Simulation summary

r²SCAN run on Ca2AgAu4Al3 (P-4m2) finished: Fermi-level density of states g(EF) in the presence of SOC = 0.41 per eV per atom
HSE06 run on antimony arsenide (SbAs) (R3m) finished: computed bandgap energy = 0.0 eV; vs measured: band gap 0 eV (metallic, no gap)
r²SCAN run on ZrBi (Cmcm) finished: K0 = 89 GPa
r2SCAN+rVV10 run on K3Pu2HfSe6 (C2/m) finished: closest Hf–Se contact distance = 2.72 Å, closest Pu–Se contact distance = 2.94 Å, closest K–Se contact distance = 3.21 Å
r²SCAN run on Nd4Cu2O7 (C2/m) finished: occupation n_5d per Nd atom = 1.3, occupied Nd 5d band center relative to the valence band maximum = -3.62 eV, occupation n_3d per Cu atom = 9.6, occupied Cu 3d band center relative to the valence band maximum = -1.61 eV, occupation n_2p per O atom = 4.9, occupied O 2p band center relative to the valence band maximum = -3.28 eV
r2SCAN+rVV10 run on Na2In2GeSe6 (Cc) finished: E_f = -0.8 eV/atom
r2SCAN+rVV10 run on argentic nitrate (Ag(NO3)2) (P21/c) finished: E_hull = 0.0 meV atom⁻¹, cohesive energy per atom = 3.62 eV/atom, ρ = 3.54 g/cm^3
r²SCAN run on V3Al2 (C2/c) finished: ρ = 4.92 g/cm^3
r²SCAN run on Li3Pa2PuSe6 (C2/m) finished: mh* (2° from a) = 2.1 m_0, hole effective mass along the b axis = 2.4 m_0, hole effective mass at 2° from the c* axis = 21 m_0
HSE06 run on CuAsS2 (R-3) finished: computed lowest direct bandgap = 2.02 eV, computed Eg^SOC = 1.77 eV
r2SCAN+U+rVV10 run on Mn3IBr7 (Cm) finished: Mn-3d N(EF) per eV per Mn atom = 0.39, I-5p N(EF) per eV per I atom = 0.79, Br-4p N(EF) per eV per Br atom = 0.54
r²SCAN run on Rh2CrSn (P4/mmm) finished: electric field gradient (EFG) Vzz at rhodium nuclei = -4.71 ×10²¹ V/m², EFG asymmetry parameter η at the Rh site = 0.40, electric field gradient (EFG) Vzz at chromium nuclei = -1.73 ×10²¹ V/m², EFG asymmetry parameter η at the Cr site = 0.00, magnitude of e²qQ/h at the Cr site = 6.29 MHz, Cr NQR frequency ν_NQR (highest line) = 3.15 MHz